Simulation summary

Formula, Space group, Case, Theory, Remark, Result, measured
ScF3, Pm-3m, -, HSE06, -, static dielectric constant 7.0, -
rutile SnO2, P42/mnm, -, HSEsol, -, elastic constant C33 473 GPa; elastic constant C44 105 GPa; elastic constant C66 216 GPa, "C33 = 449.6 GPa (single crystal), C44 = 103.7 GPa (single crystal), C66 = 207.4 GPa (cassiterite (rutile structure), 298 K)"
BaPd(IO3)4, P1, -, revTPSS, -, theoretical band gap 2.15 eV, band gap = 1.97 eV (UV-vis diffuse reflectance)
zincblende AlN, -, -, BEEF-vdW, -, volume 10.7 Å³ per atom, AlN (P63mc): volume = 10.43 Å³/atom (diffraction)
orthorhombic LaInO3, Pnma, on the r2SCAN structure, r²SCAN0, -, theoretical band gap 5.46 eV, -
monoclinic Fe1 P1 S3, #12, -, r2SCAN, -, lattice constant a 5.907 Å; lattice constant b 10.334 Å; lattice constant c 6.949 Å; cell angle β 106.64 degrees, "a = 5.939, b = 10.296, c = 6.716 Å (monoclinic layered, powder XRD, on the paper's own axes)"
rocksalt NiO, -, structure optimized with r2SCAN+U, HISS, -, theoretical band gap 5.66 eV, band gap = 3.7 eV (rock salt)
iron pyrite (FeS2), -, -, r²SCAN+D3, -, volume 12.9 Å³ per atom, volume = 13.24 Å³/atom (diffraction)
chalcopyrite ZnSiP2, -, -, PBE+D3, -, isotropic shear modulus 55.5 GPa; isotropic Young's modulus 139 GPa; isotropic Poisson's ratio 0.251; elastic constant C11 144 GPa; elastic constant C12 64.4 GPa; elastic constant C13 69.2 GPa, -
spinel Co3O4, -, -, RPBE, -, highest phonon at Γ with LO-TO splitting 604 cm⁻¹, -
NaClO3, P213, -, revPBE, -, formation energy -0.53 eV per atom, "formation enthalpy = -365.8 kJ/mol, or -0.7583 eV/atom (298 K)"
orthorhombic Cr1 O3 Sm1, #62, -, HSEsol, 4f levels left out, theoretical band gap 4.28 eV, -
monoclinic B3 Cd4 Lu1 O10, #8, r2SCAN-optimized structure, LC-ωPBE, -, theoretical band gap 9.28 eV, -
orthorhombic YFeO3, Pnma, -, r²SCANh, -, theoretical least direct gap 3.07 eV, band gap = 2.58 eV
CaF2, Fm-3m, -, r²SCAN+rVV10, -, static dielectric constant 7.0, static permittivity = 6.76 (at 100 kHz)
orthorhombic Si2 Zr1, #63, -, r²SCAN+D3, -, formation energy -0.70 eV per atom, "formation enthalpy = -159.4 kJ/mol (orthorhombic, 298 K)"